DFT results

| Crystal | Space group | System | Functional | Remark | Highest zone-center phonon [cm⁻¹] | experiment |
|---|---|---|---|---|---|---|
| tetragonal TaTiCN | P4/mmm, #123 | - | PET-MAD-S 1.6 (machine-learned potential) | without LO-TO splitting | 594 | - |
| cubic ordered GaP0.25As0.75 | P-43m, #215 | - | PET-OMat-S (machine-learned potential) | without LO-TO splitting | 320 | - |
| HfSi5C6 | P3m1 | - | PET-OMat-S (machine-learned potential) | without LO-TO splitting | 875 | - |
| tetragonal PbTiO3 | P4mm, #99 | -1.6% uniaxial strain along [001] | PBE | without LO-TO splitting | 743 | unstrained PbTiO3 (tetragonal perovskite, P4mm): highest zone-centre phonon 626.8 cm⁻¹ (ceramic, 300 K, unpolarised Raman) |